formula & space group & case & measured & theory & bulk modulus B0 [GPa] \\
\hline
rhombohedral InLiO6Sn2 & R3, rhombohedral & - & - & SevenNet-0 (machine-learned potential) & 113 \\
tetragonal La2O6RuTi & P4/mmm, tetragonal & - & - & DFT (PBEsol) & 206 \\
trigonal Hg2STe2Zn & P3m1, trigonal & - & - & MACE-MPA-0+D3(BJ) (machine-learned potential) & 41 \\
CuZnO2 & P-4m2 & - & - & DFT (PBEsol) & 145 \\
monoclinic ordered Si0.5Ge0.5 & Cm, monoclinic & - & - & DFT (PBEsol) & 82 \\
rhombohedral BiLi2NbO6 & R-3, rhombohedral & - & - & DFT (PBE) & 119 \\
cubic arsenic & Pm-3m, cubic & - & As (R-3m): bulk modulus 63.1 GPa (298 K) & r2SCAN meta-GGA & 90 \\
wurtzite gallium nitride & - & with the lattice vectors of AlN & GaN (wurtzite, P63mc): bulk modulus 187 GPa (bulk material, high-pressure X-ray diffraction) & DFT (PBEsol) & 266 \\
hexagonal Bi3Pt2 & P63/mmc, hexagonal & - & - & DFT (PBEsol) & 107 \\
hexagonal niobium phosphide & P63/mmc, hexagonal & starting prototype: NiAs & NbP (I41md): bulk modulus 207 GPa (synchrotron XRD in a diamond anvil cell) & PET-OMat-S (machine-learned potential) & 173 \\
tetragonal CPZr2 & P4/mmm, tetragonal & - & - & DFT-LDA & 188 \\
Mg3ZnSi2O8 & Pmc21 & - & - & rigid-ion Morse (force field) & 123 \\
tetragonal CaO9Pb2Ta3 & P4/mmm, tetragonal & - & - & MACE-MPA-0 (machine-learned potential) & 180 \\
trigonal C2Ge2Pb3Sn & P3m1, trigonal & - & - & PET-OMat-S (machine-learned potential) & 49 \\
CuPt-ordered InAs0.5Sb0.5 & R3m, rhombohedral & - & - & r2SCAN meta-GGA & 49 \\
Al5P2As3 & Imm2 & - & - & PET-MAD-S 1.6+D3(BJ) (machine-learned potential) & 74 \\
trigonal As2Ga3P & P3m1, trigonal & - & - & DFT (PBE) & 66 \\
tetragonal O2SeZnZr & P4/mmm, tetragonal & - & - & MACE-MPA-0 (machine-learned potential) & 94 \\
tetragonal KLiO & I4/mmm, tetragonal & - & - & PET-OMAD-S (machine-learned potential) & 29 \\
tetragonal ordered Ga0.5Al0.5P & P-4m2, tetragonal & with the lattice vectors of GaAlAs2 & - & MACE-MPA-0 (machine-learned potential) & 50 \\
Mo2Cr2CN3 & P-6m2 & P-6m2 order with 20% unlike pairs & - & MACE-MPA-0 (machine-learned potential) & 388 \\
GaAlAsSb & P3m1 & - & - & PET-OMAD-S (machine-learned potential) & 54 \\
monoclinic CGe4Sn & C2, monoclinic & - & - & SevenNet-l3i5 (machine-learned potential) & 32 \\
orthorhombic B4MgSc & Pmmm, orthorhombic & - & - & SevenNet-0 (machine-learned potential) & 137 \\